- NaPoSeS (space group F222): AM05 mean density of states in a window of roughly ±0.4 eV centred on EF 0.232 states/eV per atom
- Ag2Ge3RhSc3 (space group No. 38): hybrid DFT (HSE06) V/N 18 Å3/atom
- Rb (space group No. 139): DFT (PBEsol) V/N 86 Å3/atom; vs experiment: Rb (Im-3m): volume = 88.14 Å³/atom (77 K, diffraction)
- FeNiTi4 (space group No. 123): hybrid DFT (HSE06) mean density of states in a window of roughly ±0.2 eV centred on EF 0.578 states/eV per atom
- Cu3Fe2Ni3Pt2 (space group No. 6): MACE-MPA-0 (machine-learned potential) V/N 13 Å3/atom
- YMn2GeSi (space group I4mm), (100) surface, 3.9 Å film: DFT (PBEsol) (remark: doubtful) mean density of states in a window of roughly ±0.2 eV centred on EF 0.773 states/eV per atom
- AgMo7 (space group No. 123), Vac_Mo[0] (site 3 of 3), 32-atom supercell: DFT (r2SCAN) average outward breathing displacement of the defect's nearest neighbours -0.001 Å, max. displacement of host atoms 0.056 Å
- HfPdAu2 (space group Pmmn), (001) surface, 15.0 Å film: hybrid DFT (HSE06) mean density of states in a window of roughly ±0.2 eV centred on EF 0.397 states/eV per atom